First-principles data

compound	space group	system	theory	remark	result	expt.
NbPt2	Immm, #71	-	rVV10	-	theoretical E_gap 0.00 eV	-
TaZnAl2	I-4m2	on the lattice of WZnAl2	DFT (PBEsol)	-	room-temperature resistivity 12.3 μΩ cm	-
Ti2HfZn	I4/mmm	on the lattice of Ti2NbZn	HSE06 hybrid DFT	-	density of states within about 0.2 eV of the Fermi energy 0.639 states/eV per atom; Fermi-surface average of vF 2.856 10⁵ m/s	-
Hf2Te2Se5S3	P1, #1	-	SevenNet-l3i5+D3(BJ) (machine-learned potential)	-	arithmetic mean of the Voigt and Reuss shear moduli 16.79 GPa; VRH Young's modulus 42.77 GPa; frequency of the highest optical mode at Γ in the computed cell 300.7 cm⁻¹; mixing enthalpy with respect to C2/m HfTeSe4 and C2/m HfTeS4 -3.033 meV/atom; Hill-averaged Poisson ratio 0.274	-
Ta4CoSi	I422, #97	-	TM	-	volume per atom 15.6 Å3/atom	-
PbSnSeTe	C2/m, #12	-	MACE-MPA-0 (machine-learned potential)	-	heat of formation -0.42 eV per atom	-
Cu2MnZrSe4	Fmm2, #42	-	HISS	-	volume per atom 24.2 Å3/atom	-
Zr3N2S	P63/mmc, #194	-	r2SCAN meta-GGA	-	density of states within about 0.4 eV of the Fermi energy 0.289 states/eV per atom	-
Sc4AsSe3	Cmmm, #65	+1% (001) biaxial strain	DFT (PBEsol)	without LO-TO splitting	maximum zone-center phonon frequency (no LO-TO splitting) 264 cm⁻¹	-
InGaS2	I4/mcm	-	DFT-LDA	-	density of states within about 0.4 eV of the Fermi energy 0.127 states/eV per atom	-
MgBeGe2P4	I-4, #82	-1% (110) biaxial strain	DFT (PBEsol)	without LO-TO splitting	maximum zone-center phonon frequency (no LO-TO splitting) 543 cm⁻¹	-
Pr2Ti2O5S2	I4/mmm, #139	-	DFT (PBEsol)	-	heat of formation -2.94 eV per atom	-
CaPt2P4	I4/mmm, #139	-	r2SCAN meta-GGA	-	heat of formation -0.63 eV per atom	-
Hg3In3As2PSe3	Cm, #8	+4.5% (010) biaxial strain	optPBE-vdW	-	E(ε) − E(0) 29.50 meV/atom; mean in-plane stress σ∥ (positive = tensile) 3.388 GPa	-
Mn4Co4BiSb3	P-43m, #215	lattice parameters set to Mn4Rh4BiSb3 values	AM05	-	density of states within about 0.4 eV of the Fermi energy 0.876 states/eV per atom; spin polarization P close to the Fermi level 47.02 %; highest spin moment of any atom 3.574 μB	-
half-Heusler MgPtSb	-	-	WC	-	density of states within about 0.2 eV of the Fermi energy 0.420 states/eV per atom; Fermi-surface average of vF 7.899 10⁵ m/s	-
GaAl3N3P	Amm2, #38	-	mBEEF	-	volume per atom 12.6 Å3/atom	-
CsClF6	R-3	-	PBE0-1/3	-	theoretical minimum direct band gap 6.261 eV	-
calcium metaniobate (CaNb2O6)	C2/m, #12	-0.5% (001) biaxial strain	DFT (PBEsol)	-	volume per atom 13.6 Å3/atom	unstrained CaNb2O6 (Pbcn): volume 12.41 Å³/atom (diffraction)
Pb2CdSe3	C2/m, #12	-	r2SCAN meta-GGA	-	ρ_calc 7.738 g/cm3; nearest-neighbor distance averaged over all atoms 2.918 Å; average distance from Se to its 6 nearest neighbors 3.015 Å	-
BaCa2Se2S	Imm2, #44	-	DFT (PBEsol)	-	volume per atom 27.7 Å3/atom	-
ZrAlGa2	P4/mmm, #123	-	HSE06 hybrid DFT	-	bulk modulus B0 103 GPa	-
Y3MoRu4	P4/mmm, #123	-	HSE06 hybrid DFT	-	density of states within about 0.2 eV of the Fermi energy 0.384 states/eV per atom	-
Ni6Ga4MgAl	I4/mmm, #139	-	rMS-RPBEl	doubtful: it includes the strain energy of another functional's geometry	heat of formation -0.42 eV per atom	-